{"compound": "Mo2S3Te", "space_group": "P3m1", "system": "-1.5% biaxial strain in the (0001) plane", "method": "PBE+D3(BJ)", "electron effective mass [electron masses]": 0.55}
{"compound": "Mg2La", "space_group": "Immm", "method": "PET-MAD-S 1.6 (machine-learned potential)", "energy relative to the Cmcm structure [meV/atom]": -67.79}
{"compound": "GdYO3", "space_group": "P3m1", "method": "DFT-HSE06", "magnetic moment [μB per atom]": 1.40}
{"compound": "1:2 ordered perovskite Ba3NiNb2O9", "method": "PBE+U", "magnetic moment [μB per atom]": 0.13, "measured": "saturation moment per atom = 0.1467 μB (polycrystal, in a saturating field, 1.4 K, high-field DC magnetization)"}
{"compound": "W2Rh3Co3", "space_group": "Amm2", "method": "TPSS", "density of states within about 0.2 eV of the Fermi level [states/eV per atom]": 0.552, "spin polarisation near the Fermi level [%]": -16.98, "largest spin moment on one atom [μB]": 0.755}
{"compound": "FeNi", "space_group": "R-3m", "method": "DFT-PBEsol", "remark": "doubtful", "density of states within about 0.2 eV of the Fermi level [states/eV per atom]": 0.851}
{"compound": "InGaAlAs3", "space_group": "P3m1", "system": "keeping the InGaAlSb3 lattice", "method": "PBE0", "calculated band gap [eV]": 0.55}
{"compound": "HfZrSe3Te", "space_group": "P3m1", "system": "(0001) biaxial strain, ε = -0.5%", "method": "r²SCAN+rVV10", "calculated band gap [eV]": 0.00}